Task: estimate the DFT-PBEsol result for the IrIn3 (0 1 0) surface (Pnma) (slab thickness = 4.2 Å).
Answer: computed VBM–CBM gap 0.00 eV
Experiment gives bulk IrIn3 (P42/mnm) a band gap of 0 eV (metallic, no gap).

Task: estimate the DFT-HSE06 result for the (100) surface of Y2NBi (P4/nmm) (9.0 Å film).
Answer: computed VBM–CBM gap 0.70 eV

Q: What does DFT-r2SCAN give for the Sc6SiSe5 (0 1 0) surface (C2/m) (slab thickness = 17.2 Å)?
A: The computed VBM–CBM gap is 0.00 eV.

Q: What does DFT (LDA) give for the Hg2Zn2STe3 (0 1 0) surface (Cm) (slab thickness = 10.8 Å)?
A: The computed VBM–CBM gap is 0.83 eV.

Task: estimate the DFT-HSE06 result for the (10-10) surface of CaAu2AgAl2 (P-3m1) (7.7 Å film).
Answer: computed VBM–CBM gap 0.00 eV

Task: estimate the DFT-HSE06 result for the RhGe4 (10-10) surface (P3121) (slab thickness = 8.9 Å).
Answer: computed VBM–CBM gap 0.00 eV
In experiments on bulk RhGe4 (hexagonal, P3121), the band gap is 0 eV (a metal, no gap).

Task: estimate the r2SCAN-L result for SnHgMg2S3Te (Imm2).
Answer: computed VBM–CBM gap 0.00 eV

Task: estimate the DFT-HSE06 result for the LaNi2Ga (10-10) surface (P63/mmc) (slab thickness = 3.6 Å).
Answer: computed VBM–CBM gap 0.00 eV

Task: estimate the GW (G0W0@r2SCAN) result for CaZrV2O8 (I-4m2).
Answer: computed VBM–CBM gap 4.54 eV

Q: What does DFT-HSE06 give for the Sr2ZrTiO6 (1 0 0) surface (I4/m) (slab thickness = 5.6 Å)?
A: The computed VBM–CBM gap is 5.06 eV.

Q: What does DFT-HSE06 give for the (001) surface of Co3Si (Cmcm) (7.3 Å film)?
A: The computed VBM–CBM gap is 0.00 eV.
When bulk Co3Si (phase not stated) is measured, the band gap is 0 eV (metallic, no gap).

Q: What does DFT-PBEsol give for GdCu4Ga (F-43m)?
A: The computed VBM–CBM gap is 0.00 eV.

Task: estimate the DFT-HSE06 result for the VW8 (1 0 0) surface (I4/mmm) (slab thickness = 9.4 Å).
Answer: computed VBM–CBM gap 0.00 eV

Task: estimate the HSE12s result for platinum monoboride (Fmmm).
Answer: computed VBM–CBM gap 0.00 eV

Task: estimate the DFT (LDA) result for Ag2PbBr4 (C2/m).
Answer: computed VBM–CBM gap 2.37 eV

Q: What does PBEsol+DMFT give for Cu3O2F2 (P21/c)?
A: The computed VBM–CBM gap is 3.95 eV.

Q: What does DFT-r2SCAN give for the MnCo3 (1 0 0) surface (I4/mmm) (slab thickness = 3.5 Å)?
A: The computed VBM–CBM gap is 0.00 eV.

Q: What does HSE12 give for a (110) thin film of LaNi3Zn2 (roughly 12 angstroms thick, using the ordered phase's crystallographic axes, outermost nickel atoms replaced by platinum)?
A: The computed VBM–CBM gap is 0.00 eV.

Q: What does DFT-HSE06 give for Pt6Ni5P (Immm)?
A: The computed VBM–CBM gap is 0.00 eV.

Q: What does DFT-HSE06 give for Pd5Zn (C2/m)?
A: The computed VBM–CBM gap is 0.00 eV.

Task: estimate the HSE12s result for Pb3Se2Te (P-3m1).
Answer: computed VBM–CBM gap 0.83 eV

Q: What does r2SCAN+D4 give for ordered CuS0.5Te0.5 (I-42d)?
A: The computed VBM–CBM gap is 0.00 eV.

Task: estimate the N12 result for the Ag2Cu3In (0 1 0) surface (Cm) (slab thickness = 9.1 Å).
Answer: computed VBM–CBM gap 0.00 eV

Q: What does HISS give for the Ba3NF3 (0 1 0) surface (P21/m) (slab thickness = 8.0 Å)?
A: The computed VBM–CBM gap is 1.71 eV.

Q: What does DFT-HSE06 give for HfTiPdCu (P4mm)?
A: The computed VBM–CBM gap is 0.00 eV.

Q: What does DFT-r2SCAN give for the (10-11) surface of Y3Se2 (R-3c) (11.3 Å film)?
A: The computed VBM–CBM gap is 0.00 eV.

Q: What does HSEsol give for the Sr2NbO4 (1 0 0) surface (I4/mmm) (slab thickness = 8.0 Å)?
A: The computed VBM–CBM gap is 0.00 eV.

Q: What does WC give for the marcasite-type ruthenium dinitride (0 0 1) surface (slab thickness = 5.3 Å)?
A: The computed VBM–CBM gap is 0.00 eV.

Q: What does DFT-HSE06 give for the Ga4BNP4 (0 1 0) surface (Cm) (slab thickness = 3.6 Å)?
A: The computed VBM–CBM gap is 2.63 eV.

Task: estimate the DFT-HSE06 result for the ordered Hf1.5Zr0.5Pd (1 1 0) surface (P4mm) (slab thickness = 4.6 Å).
Answer: computed VBM–CBM gap 0.00 eV

Q: What does r2SCAN+SOC give for CaRhZn2 (Cmcm)?
A: The computed VBM–CBM gap is 0.00 eV.

Q: What does DFT-HSE06 give for the double perovskite Sr2InNbO6 (0 1 0) surface (P21/c) (slab thickness = 8.6 Å)?
A: The computed VBM–CBM gap is 3.90 eV.